First-principles data

formula	symmetry	system	experiment	functional	remark	result
Al4CO4	Cmc21	-	-	TASK	-	median optical transition energy 11.49 eV
FePd6Ru	P4/mmm, tetragonal	-	-	MACE-MPA-0 (machine-learned potential)	-	bulk elastic modulus 179 GPa
Fe2Pt3Pd7	C2/m, monoclinic	-	-	r2SCAN	-	total magnetic moment per atom 0.82 μB/atom
Sr2AsCl	R-3m	-	-	r2SCAN	-	bulk elastic modulus 31 GPa
Pb2HgSeTe2	Imm2, orthorhombic	-	-	AM05	-	DOS near E_F (about ±0.2 eV) 0.342 states/eV per atom
TaNiB	Cmcm, orthorhombic	4 GPa	-	PBEsol	-	DOS near E_F (about ±0.2 eV) 0.343 states/eV per atom
C6H15Cl3CuN2O	Pna21, orthorhombic	1 GPa	-	LDA	doubtful: the run may have ended in a false, metastable or unconverged electronic or spin state	total magnetic moment per atom 0.00 μB/atom
LiNbO3-type zinc metatitanate	R3c, rhombohedral	+2.25% shear deformation between [0001] and [1-100]	unstrained ZnTiO3 (R-3): band gap = 3.06 eV	HSE06	-	computed bandgap energy 4.60 eV
Ba2MgN6Ge6O6	R-3, rhombohedral	-	-	HSE06	-	E_f -1.08 eV per atom
TiWRu3Co2Ni	I212121, orthorhombic	4 GPa	-	SCAN	-	computed bandgap energy 0.00 eV
CrPt6Sn	P4/mmm, tetragonal	-	-	BLYP+SOC	-	total magnetic moment per atom 0.36 μB/atom
Rb3NaAu2Sb2	Pm, monoclinic	constrained to the K3NaAu2Sb2 lattice	-	r2SCAN	doubtful	hole effective mass (harmonic mean over directions) 1.465 m₀
Ba2CuNi3P8	P-4m2, tetragonal	-	-	HLE17	-	DOS near E_F (about ±0.4 eV) 0.320 states/eV per atom
MnO (manganese(II) oxide)	R-3m, rhombohedral	-	MnO (Fm-3m): volume = 10.97 Å³/atom (diffraction)	r2SCAN	-	atomic volume 10.8 A^3/atom
Co2Pd2Cu3	Imm2, orthorhombic	uniaxially strained by -1% along [100]	-	PBEsol	-	maximum first-shell bond length around palladium 2.619 Å; avg. transverse strain ε_T 0.331 %
Ru3CuAl4	Cmmm, orthorhombic	-	-	r2SCAN	-	computed bandgap energy 0.00 eV